Simulation summary

## Mn2Fe3Sb4 in No. 12
r2SCAN meta-GGA results
max. atomic moment: 3.66 Bohr magnetons
saturation magnetic polarisation Js: 0.00 T
abs((N_↑ − N_↓)/(N_↑ + N_↓)) at EF: 0.00 %
min(E_non-FM) − EFM: -12 meV per magnetic atom

## Al7O9 in No. 11
r2SCAN meta-GGA results
calculated band gap: 0.00 eV

## Zn5Te4Se in P3m1, neutral Zn vacancy, Zn-rich
r2SCAN+rVV10 results
E_form: 2.24 eV

## Sr2Cd2P2Se in No. 166
r2SCAN meta-GGA results
electronic dielectric permittivity εel (r2SCAN meta-GGA): 7.68

## LaBiAl2O6 in No. 36
an optimally tuned hybrid with spin-orbit coupling results
calculated band gap: 4.45 eV

## Nb2MoCN2 in Amm2
r2SCAN meta-GGA results
formation energy: -0.84 eV per atom

## TeSe3 in No. 152
r2SCAN+rVV10 results
compression modulus: 20 GPa

## LiMg3IrPtGa2 in No. 156
r2SCAN+rVV10 results
magnetic moment: 0.00 Bohr magnetons per atom

## Cu2NiO4 in C2/m, (100) surface, slab: large
r2SCAN meta-GGA results
ΔE_F* (r2SCAN): 2.27 eV

## GdCuO3 in No. 167
r2SCAN+U+rVV10 results
compression modulus: 192 GPa

## KY(C2O4)2·4H2O in No. 88
derived from HSE06, and from the study of self-trapping (r2SCAN+rVV10, with the carrier's self-interaction removed), with any spin-orbit correction results
calculated separation of the self-trapped hole level from the CBM (any SOC correction included in the gap): 1.45 eV

## Pr3RhTe4 in R3m, (11-20) surface
r2SCAN+rVV10 results
E_surf: 0.66 J m-2

## Ca16Ti15TeO48 in P-1, no spin
r2SCANh results
volume: 11.2 Å^3/atom

## La2Th2O7 in Fd-3m
r2SCAN+rVV10 results
volume: 16.6 Å^3/atom

## ScGeAsO6 in P312
r2SCAN+rVV10 results
electron effective mass: 1.10 m_e

## Ni8Cr2O11 in No. 2, (10-1) face
r2SCAN+U results
E_surf: 1.69 J m-2

## ordered CaY2Ir2Ge1.5Si1.5 in No. 8
r2SCAN meta-GGA results
volume: 19.7 Å^3/atom

## Ba7LaCu4(CO4)(AsO4)7 in No. 6
r2SCAN+U results
formation energy: -2.14 eV per atom

## Mn11Fe2Co25 in No. 2, H interstitial
r2SCAN meta-GGA results
H–host binding energy for a single guest atom: 0.04 eV
change in cell volume induced by one extra hydrogen atom: 1.5 Å³
net spin moment change of the simulation cell after inserting one hydrogen atom: -0.72 Bohr magnetons
net magnetic moment reduction caused by one added H atom: 0.72 Bohr magnetons

## TaNb2Ni9 in No. 139
r2SCAN meta-GGA results
shear modulus G: 99 GPa
modulus of elasticity in tension: 260 GPa

## Na3Al3Sb4 in No. 220
r2SCAN+rVV10 results
calculated band gap: 0.82 eV

## MoB6O12 in No. 148
r2SCAN+rVV10 results
compression modulus: 21 GPa

## murdochite-type Mg6MnO8
r2SCAN+U results
magnetic moment: 0.00 Bohr magnetons per atom

## YFe11B in No. 129
r2SCAN meta-GGA results
formation energy: -0.03 eV per atom

## LaBi12Sc11O36 in No. 1
r2SCAN meta-GGA results
volume: 13.9 Å^3/atom

## Cu2VO3 in Pccm
r2SCAN+U results
remark: the magnetic order is undecided
magnetic moment: 0.17 Bohr magnetons per atom

## NaY2F7 in No. 166, (10-11) face
r2SCAN meta-GGA results
E_surf: 0.51 J m-2

## Y4O4(O2)F2 in R-3m
r2SCAN meta-GGA results
volume: 13.4 Å^3/atom

## SnSe2 in No. 186
r2SCAN+rVV10 results
volume: 26.3 Å^3/atom
measured: SnSe2 (P-3m1): volume = 25.64 Å³/atom (diffraction)

## Ag2Ru2O7 in No. 227
r2SCAN meta-GGA results
volume: 11.7 Å^3/atom

## Hf3Ti2Ta7Au3 in Cmmm, (010) surface
DFT (PBEsol) results
work function Φ: 4.77 eV

## TiTa2C3 in No. 71, (001) face
r2SCAN meta-GGA results
work function Φ: 3.52 eV